hexagonal Se2W (space group P-6m2, #187) (-1.5% isotropic strain within the (0001) plane) was studied in HSE06+D3, where its V/N equals 20.3 Å^3/atom. Experimentally, unstrained Se2W (P63/mmc) has a volume of 20.15 Å³/atom (diffraction).
cubic PbSn3Te4 (space group Pm-3m, #221) (under 3 GPa) was studied in DFT-PBEsol, where its V/N equals 29.9 Å^3/atom.
Within DFT-PBEsol, tetragonal Co2IrPd2 (space group P4/n, #85) is found to have a D(E) averaged from about 0.4 eV below to about 0.4 eV above E_F of 1.290 states/eV per atom, a spin polarisation of the electronic states near the Fermi level of -13.13 % and a highest spin magnetic moment among all atomic sites of 1.647 Bohr magnetons.
trigonal Ba3MgSe9Ta2 (space group P-3m1, #164) was studied in DFT (r2SCAN), where its formation energy from the elements equals -1.48 eV atom⁻¹.
Li3SbS3 (space group R-3) (-2% biaxial strain in the (0001) plane) was studied in hybrid DFT (HSE06), where its computed minimum direct energy gap equals 3.165 eV.
Within r²SCAN+D3(BJ), monoclinic C7H5P (space group Pc, #7) (-0.5% uniaxial strain parallel to [010]) is found to have a V/N of 11.9 Å^3/atom.
Within r²SCAN+SOC, rhombohedral CGaNb2 (space group R3m, #160) is found to have a D(E) averaged from about 0.2 eV below to about 0.2 eV above E_F of 0.381 states/eV per atom and an average band velocity magnitude at E_F of 4.970 10⁵ m/s.
Within DFT (r2SCAN), monoclinic In2Ni3Te2 (space group C2/m, #12) (+0.5% isotropic strain within the (100) plane) is found to have a computed band gap of 0.00 eV.
Within r²SCAN0, B4PAsBiSb (space group Pm) is found to have a computed band gap of 1.63 eV.
Within DFT-PBEsol, rhombohedral F4HLi5 (space group R-3m, #166) (+3% isotropic strain within the (0001) plane) is found to have an electron effective mass of 0.75 m_0.
Within DFT-PBEsol, trigonal Li14Mn2O9 (space group P-3, #147) ((0001) in-plane biaxial strain of +3%, no out-of-plane cell relaxation) is found to have a highest spin magnetic moment among all atomic sites of 3.833 Bohr magnetons, a total energy per atom referenced to zero strain of 8.954 meV per atom and an average in-plane stress (tensile positive) of 4.834 GPa.
Within DFT-PBEsol, orthorhombic Ge2PbSSe2 (space group Imm2, #44) is found to have a V/N of 23.3 Å^3/atom.